B1 hafnium nitride by WC -> bulk modulus 286 GPa [observed: bulk modulus = 260 GPa]
wurtzite indium phosphide by GFN1-xTB (tight binding) -> volume 26.7 Å³ per atom [observed: InP (F-43m): volume = 25.03 Å³/atom (diffraction)]
ZnHgSTe (space group Pmm2), +4.5% shear strain between [100] and [001] by PET-OMat-S+D3(BJ) (machine-learned potential) (remark: without LO-TO splitting) -> highest zone-center phonon frequency 245 cm⁻¹
CrN (chromium nitride) (space group I4/mmm), -4.5% biaxial strain in the (001) plane by DFT (r2SCAN) -> net magnetic moment 0.00 μB per atom
AlB7N8 (space group Pmm2), at 1 GPa by r2SCAN+D3(BJ) -> calculated smallest direct gap 3.171 eV
rock-salt lithium chloride (space group Fm-3m), +1.6% biaxial strain in the (110) plane by PET-OMAD-S (machine-learned potential) -> energy relative to the unstrained cell 1.826 meV/atom, mean in-plane stress, positive in tension 1.099 GPa
Zr3SiO8 (space group Cmmm) by DFT (r2SCAN) -> calculated band gap 3.04 eV
Fe3Co4Pt (space group Cmmm), +1.2% uniaxial strain along [001] by AM05 -> density of states within about 0.2 eV of the Fermi level 0.688 states/eV per atom, spin polarisation near the Fermi level -52.05 %, largest spin moment on one atom 2.747 μB
marcasite-type OsAs2, +0.5% biaxial strain in the (010) plane by GW (G₀W₀@PBE) -> calculated band gap 1.01 eV [observed: unstrained OsAs2 (Pnnm): optical gap = 0.9 eV (300 K, direct)]
GeHf2O6 (space group C2), +3.6% biaxial strain in the (100) plane, other dimensions held by HSE06@PBE -> calculated smallest direct gap 5.977 eV
BaCoFeAs2 (space group I-4m2), +2% biaxial strain in the (001) plane by PBE+SOC -> density of states within about 0.2 eV of the Fermi level 0.608 states/eV per atom
InSc3O6 (space group Cm), +3.6% biaxial strain in the (010) plane, other dimensions held by PET-MAD-S 1.6 (machine-learned potential) -> energy relative to the unstrained cell 34.11 meV/atom, mean in-plane stress, positive in tension 11.39 GPa
GeSi13 (space group Cm) by Tersoff (force field) -> lowest optical phonon at the zone centre (negative if imaginary) 122.5 cm⁻¹
InAlSeTe (space group P3m1) by GLLB-SC -> hole mass (harmonic mean over directions) 0.359 m_e
Cd5HgTe6 (space group P3m1) by LAK -> mean electron effective mass 0.08 electron masses
Ga4Al2N3P3 (space group P3m1), -1% biaxial strain in the (0001) plane by DFT-PBEsol -> energy relative to the unstrained cell 2.328 meV/atom, mean in-plane stress, positive in tension -2.476 GPa
cubic lithium bismuthide (space group Fm-3m) by DFT (r2SCAN) (remark: without LO-TO splitting) -> highest zone-center phonon frequency 315 cm⁻¹
MgZn3O4 (space group Amm2), -2.4% uniaxial strain along [010] by DFT-PBEsol -> lowest optical phonon at the zone centre (negative if imaginary) 79.19 cm⁻¹
CuIn4 (space group I4/mmm), +1.5% uniaxial strain along [100] by PET-OMAD-S (machine-learned potential) -> energy relative to the unstrained cell 0.476 meV/atom, uniaxial stress, positive in tension 0.435 GPa
GeZr3O8 (space group I4/mmm) by DFT-PBE (remark: without LO-TO splitting) -> highest zone-center phonon frequency 657 cm⁻¹
L12 Ni3Pd (space group Pm-3m) by SevenNet-l3i5 (machine-learned potential) -> volume 12.1 Å³ per atom
tetragonal zinc phosphide, -2% biaxial strain in the (100) plane by DFT-PBEsol -> energy relative to the unstrained cell 7.622 meV/atom, mean in-plane stress, positive in tension -3.519 GPa
InGa3Sb4 (space group P-43m) by RPBE -> calculated band gap 0.00 eV [observed: Ga0.75In0.25Sb (alloy, F-43m): band gap = 0.5 eV (polycrystal, 300 K, electrical and optical)]
TiSi5C6 (space group P3m1) by DFT-PBEsol -> volume 10.8 Å³ per atom